{"formula": "1T-TaS2", "sg": "P-3m1", "case": "+3.6% uniaxial strain along [11-20]", "experiment": "unstrained TaS2 (2H, P63/mmc): highest zone-centre phonon = 404 cm⁻¹ (single crystal, 300 K, Raman spectroscopy)", "xc": "optB88-vdW", "remark": "without LO-TO splitting", "top zone-centre optical mode [cm⁻¹]": 362}
{"formula": "CsCoS2", "sg": "Immm", "case": "-3.6% uniaxial strain along [001]", "xc": "DFT (PBEsol)", "remark": "without LO-TO splitting", "top zone-centre optical mode [cm⁻¹]": 419}